zinc gallium oxide Zn<sub>2</sub>Ga<sub>2</sub>O<sub>5</sub> (space group R3m, no. 160) by r²SCAN+D4 => directionally averaged hole effective mass (harmonic mean) 1.310 m₀
MgCd2Hg2Se5 (space group I-4m2) by r²SCAN => lowest ω<sub>opt</sub>(Γ) (< 0 if imaginary) 16.23 cm^-1
intermetallic Zr<sub>3</sub>V<sub>2</sub>Zn (space group P4/mmm, no. 123) by GGA-PBEsol (remark: not the ground state; doubtful) => single-crystal elastic constant C33 149.8 GPa, single-crystal elastic constant C44 35.88 GPa, polycrystalline Poisson's ratio ν (Hill average) 0.380, longitudinal sound velocity v<sub>l</sub> (polycrystalline) 4.884 km s⁻¹, transverse wave speed c<sub>T</sub> in a polycrystalline solid 2.151 km s⁻¹, Debye temperature derived from elastic moduli 277.6 K
yttrium vanadium oxide YVO<sub>4</sub> (space group I4<sub>1</sub>/amd, no. 141) by r²SCAN => B<sub>0</sub> 141 GPa; vs observed: bulk modulus = 130 GPa (powder, high-pressure X-ray diffraction in nitrogen)
VPd2Au (space group P4/mmm) by AM05 => D(E) averaged from about 0.2 eV below to about 0.2 eV above E<sub>F</sub> 0.869 states/eV per atom, Fermi velocity averaged over the Fermi surface 4.174 10⁵ m/s
CsRbSF<sub>6</sub> (space group P3m1, no. 156) by LDA (remark: doubtful: it includes the strain energy of another functional's geometry) => enthalpy of formation -2.36 eV/atom
RhAl (space group P42/mmc) by GGA-PBEsol => volume per atom 13.9 A^3/atom
In<sub>2</sub>Al<sub>3</sub>P<sub>3</sub>Sb<sub>2</sub> (space group R3m, no. 160) by HSE => theoretical smallest valence-to-conduction band gap at the same k-point 0.464 eV, directionally averaged hole effective mass (harmonic mean) 0.218 m₀
intermetallic TaRu<sub>5</sub>Al<sub>4</sub> (space group P4/mmm, no. 123) by r²SCAN => D(E) averaged from about 0.2 eV below to about 0.2 eV above E<sub>F</sub> 0.562 states/eV per atom
ordered Ba<sub>0.5</sub>Sr<sub>0.5</sub>Te (space group P4/mmm, no. 123), pressure: 1 GPa by r²SCAN => volume per atom 39.9 A^3/atom
NaLiAg2HfS4 (space group P-42m) by r²SCAN => volume per atom 24.8 A^3/atom
radium strontium palladium oxide RaSrPd<sub>2</sub>O<sub>6</sub> (space group P3m1, no. 156) by r²SCAN+D3(BJ) (remark: without LO-TO splitting) => highest optical phonon frequency at Γ 621 cm^-1
intermetallic SrCa<sub>2</sub>Zn (space group P4/mmm, no. 123) by HSE => lowest ω<sub>opt</sub>(Γ) (< 0 if imaginary) 56.35 cm^-1
Rb<sub>3</sub>I<sub>2</sub>Cl (space group Cmcm, no. 63) by PET-OMAD-S (machine-learned potential) => volume per atom 43.7 A^3/atom
zirconium tungsten titanium silicide ZrWTi<sub>2</sub>Si<sub>4</sub> (space group Pm, no. 6) by PET-OMAD-S (machine-learned potential) => lowest ω<sub>opt</sub>(Γ) (< 0 if imaginary) 140.4 cm^-1
intermetallic Hf<sub>2</sub>WIn (space group P4/mmm, no. 123) by HSE => lowest ω<sub>opt</sub>(Γ) (< 0 if imaginary) 93.06 cm^-1